DFT results

formula & space group & case & experimental value & method & remark & result \\
\hline
Ga6P4SbAs & Pm & -2.4% biaxial strain in the (001) plane & - & GFN1-xTB (tight binding) & - & average volume per atom 22.9 Å³ per atom \\
CaPbTi2O6 & P4mm & +0.75% uniaxial strain along [110] & - & PBE & doubtful & electron effective mass 0.91 m0 \\
elemental silicon & - & - & volume = 20.02 Å³/atom (diffraction) & r2SCAN & - & average volume per atom 20.2 Å³ per atom \\
Si3Ge2Sn & Imm2 & ε_[100] = -2.4%, uniaxial & - & PBE0 & doubtful: the step to a band edge, which was taken from another method's bands, may not hold here & calculated Eg^dir 1.518 eV \\
Zn3WN4 (zinc tungsten nitride) & Pmc2_1 & - & - & MACE-MPA-0 (machine-learned potential) & - & average volume per atom 12.9 Å³ per atom \\
NiPbS2 (nickel lead sulfide) & P-3m1 & - & - & LAK & doubtful: it includes the strain energy of another functional's geometry & E_f -0.26 eV per atom \\
TaCu2Al intermetallic & P4mm & - & - & PBE & - & elastic stiffness c13 130.2 GPa; elastic stiffness c33 164.5 GPa; elastic stiffness c44 110.5 GPa; Poisson's ratio (Voigt–Reuss–Hill average) 0.310; longitudinal sound speed in the polycrystalline material 4.918 km s⁻¹; vt (polycrystal) 2.580 km s⁻¹ \\
ZrMg intermetallic & P4/mmm & with the lattice vectors of PdMg & - & PBEsol & without LO-TO splitting & highest optical phonon frequency at Γ 405 cm⁻¹ \\
Li2SeO3 & Cc & - & - & LDA & doubtful & cell angle beta (conventional cell) 112.4 deg \\
VReS4 (vanadium rhenium sulfide) & - & freestanding sheet & - & GLLB-SC & - & electron effective mass 0.51 m0 \\
Mn8AgO13 (manganese silver oxide) & R-3 & - & - & PBE+U & - & average volume per atom 11.5 Å³ per atom \\
Mn2PdSSe2 & P3m1 & - & - & PBEsol & - & calculated band gap Eg 0.00 eV \\
Cr2HfCN2 & I4/mmm & - & - & PBE & not the ground state & average volume per atom 10.3 Å³ per atom \\
strontium zirconium oxide & Pm-3m & external pressure of 5 GPa & SrZrO3 (Pnma) at ambient pressure: volume = 13.79 Å³/atom (diffraction) & PBEsol & - & average volume per atom 13.6 Å³ per atom \\
Ga2Al5As7 (gallium aluminum arsenide) & C2 & C2 atomic arrangement with 48% mixed pairs & - & mBJ & - & direction-averaged hole mass mh (harmonic mean) 0.274 m0 \\
GeSc2S2Te2 & I-4m2 & - & - & PBE & - & E_f -0.97 eV per atom \\
LiBiCl4 (lithium bismuth chloride) & - & freestanding sheet & - & PBEsol & - & in-plane ⟨Y2D⟩ 18.41 N/m \\
TiMo2ReS8 (titanium molybdenum rhenium sulfide) & Imm2 & - & - & PBE+D3(BJ) & - & calculated band gap Eg 0.00 eV \\
WMoSe3Te & - & freestanding sheet & - & HSE06@PBE & - & calculated band gap Eg 1.88 eV \\
Y2Sc3GaN6 & Cm & - & - & PBEsol & doubtful: it includes the strain energy of another functional's geometry & E_f -1.67 eV per atom \\
CoNi6Cu & P4/mmm & +1.6% uniaxial strain along [001], other dimensions held & - & PBE & - & calculated band gap Eg 0.00 eV \\
GeSi2N4 & Pm & +1.5% uniaxial strain along [100] & - & SevenNet-0+D3(BJ) (machine-learned potential) & - & elastic strain energy 1.893 meV/atom; tension-positive uniaxial stress 3.686 GPa \\
AuCoIn intermetallic & P6_3/mmc & - & - & SevenNet-l3i5 (machine-learned potential) & - & shear modulus (VRH average) 11.64 GPa; VRH Young's modulus 33.90 GPa; elastic stiffness c11 152.9 GPa; elastic stiffness c12 138.2 GPa; elastic stiffness c13 80.59 GPa; elastic stiffness c33 257.0 GPa \\
TiSi2 & Fm-3m & - & - & PBE & doubtful: the cell is unstable against strain in DFT & elastic stiffness c11 -0.51 GPa; elastic stiffness c12 129.5 GPa; elastic stiffness c44 -34.83 GPa \\
NbVO5 (niobium vanadium oxide) & Cm & - & - & PBEsol & - & direction-averaged hole mass mh (harmonic mean) 2.093 m0 \\
HfNb2CN2 & Imm2 & - & - & PET-MAD-S 1.6 (machine-learned potential) & - & average volume per atom 11.3 Å³ per atom \\
manganese monoselenide & P6_3/mmc & - & - & PBEsol & not the ground state & total magnetic moment per atom 1.99 μB/atom \\
tungsten(IV) telluride & - & freestanding sheet, +0.8% in-plane uniaxial strain perpendicular to the shortest lattice vector & - & HSE06@PBE & doubtful: the step to a band edge, which was taken from another method's bands, may not hold here & calculated band gap Eg 1.74 eV \\
TaNb2 intermetallic & Fmmm & -0.8% isotropic strain within the (001) plane & - & LAK & - & DOS within ~0.2 eV of EF 1.306 states/eV per atom; average Fermi velocity 5.000 10⁵ m/s \\
WRu2 intermetallic & P-3m1 & - & - & LDA & - & average volume per atom 14.2 Å³ per atom \\
CaZn5O6 & P3m1 & - & - & HSEsol & - & calculated Eg^dir 2.406 eV \\
LuAlO3 & Cm & - & - & PBE0@PBE & - & calculated band gap Eg 6.16 eV \\